First-principles data

Q: What does PBEsol, Reuss's bound at 300 K give for Tm<sub>2</sub>Zn<sub>17</sub> (#166)?
A: The Reuss bulk modulus at 300 K by PBEsol is 90.6 GPa.

Q: What does r2SCAN give for NaLi<sub>2</sub>Sb (#160)?
A: The net moment is 0.00 μB/atom.

Task: estimate the r2SCAN result for Li<sub>2</sub>MgF<sub>4</sub> (#65).
Answer: electronic permittivity 1.89, lowest optical vibration 66 cm⁻¹, highest vibration at Γ, with the longitudinal shift 635 cm⁻¹ and polar coupling factor 1/ε∞ − 1/ε0 0.415

Task: estimate the r²SCAN+rVV10 result for CsSbO<sub>2</sub> (#57).
Answer: density 5.03 g/cm³, energy above competing phases 19 meV/atom and cohesive energy 3.98 eV/atom

In the lab, KNbO3 (perovskite, Amm2) shows a static permittivity of 700 (298 K).
Task: estimate the HSE06 result for KNbO3 (R-3).
Answer: static permittivity 11.7

Task: estimate the r²SCAN+rVV10 result for LaBiTe (#129).
Answer: volume 32.5 Å³/atom

Q: What does r2SCAN give for Mg<sub>2</sub>ZrTl (#123)?
A: The volume is 21.6 Å³/atom.

Q: What does rev-vdW-DF2 give for InSiTe<sub>3</sub> (#148)?
A: The density is 5.59 g/cm³ and the energy above competing phases is -49 meV/atom.

In the lab, Sm4O4Se3 (Amm2) shows an optical gap of 1.9 eV (roughly, at an unstated temperature, by diffuse reflectance).
Task: estimate the r2SCAN result for Sm<sub>4</sub>O<sub>4</sub>Se<sub>3</sub> (#38) (remark: 4f levels left out).
Answer: theoretical band gap 1.65 eV

Q: What does PBEsol give for BaSb<sub>4</sub>Te<sub>3</sub> (#123) (wavelength: 633, thickness: 10)?
A: The redness a* is 0.00, the yellowness b* is 3, the chroma C* is 3, the share of sunlight that a flat surface absorbs is 12 %, the transmittance of daylight through a film 10 nm thick is 40 % and the width of the hyperbolic range of photon energy is 0.00 eV.

Task: estimate the PBE result for Ba<sub>2</sub>GaH<sub>6</sub>(BH<sub>4</sub>) (#160).
Answer: theoretical least direct gap 2.75 eV

Q: What does r2SCAN give for Ca2ScSbO6 (R3)?
A: The hydrostatic piezoelectric coefficient is 15.2 pC/N, the least principal strain coefficient in a field along the polar axis is -7.4 pC/N, the largest piezoelectric shear coefficient is 28.1 pC/N and the largest coupling of a shear thickness vibration is 17.2 %.